Simulation summary

formula  space group  system  functional  atomic volume [Å³ per atom]  experiment
AlCd2AgTe4  I-42m, no. 121  -  HSE06  33.2  -
ZrSBr  Pmmn, no. 59  -  r2SCAN  25.6  -
As2Te2Se  Cm, no. 8  -  r2SCAN+D4  34.1  -
Mo2Pa2O11  R-3m, no. 166  -  r2SCAN+D4  18.0  -
CsAu (cesium auride)  P63/mmc, no. 194  -  r2SCAN  40.0  CsAu (Pm-3m): volume 38.60 Å³/atom (293 K, diffraction)
Hg2Ba8O7I2  C222, no. 21  -  r2SCAN  31.1  -
Fe3NiLi2F12  P2, no. 3  -  HSE06  11.2  -
Rb2Fe5O8  C2  -  r2SCAN  16.5  -
Ni2YP2  I4/mmm, no. 139  -  r2SCAN  13.9  -
MgBiF6  R-3, no. 148  -  r2SCAN  14.2  -
Co2LiAsP  P4/mmm, no. 123  -  r2SCAN  13.4  -
CuAu-ordered InAlAs2  P-4m2  -  r2SCAN  25.5  -
quartz (silica)  P3121, no. 152  -  r2SCAN  12.6  volume 12.58 Å³/atom (diffraction)
Y3ScH4  Fm-3m  -  r2SCAN  16.2  -
Hg2Hf  I4/mmm, no. 139  -  r2SCAN  21.0  -
K2SbAs3Te2  P21/m, no. 11  -  r2SCAN+rVV10  33.1  -
K3NaFeCl6  C2/m  -  r2SCAN+U+rVV10  38.5  K3NaFeCl6 (R-3c): volume 26.34 Å³/atom (293 K, diffraction)
Cu2B6S3  F4132, no. 210  no spin  r2SCANh  12.3  -
PbSb2Te4  R-3m  -  rev-vdW-DF2  33.0  -
antimonselite (antimony selenide)  -  -  r2SCAN+rVV10  27.8  volume 27.09 Å³/atom (diffraction)
CuKS  P4/nmm, no. 129  -  r2SCAN+rVV10  19.8  -
Pd2NpGe2  I4/mmm, no. 139  -  r2SCAN  18.7  -
GaMo2V3C4  P-6m2, no. 187  -  r2SCAN  10.6  -
TlAg4CuSe3  Aem2  -  r2SCAN  21.4  -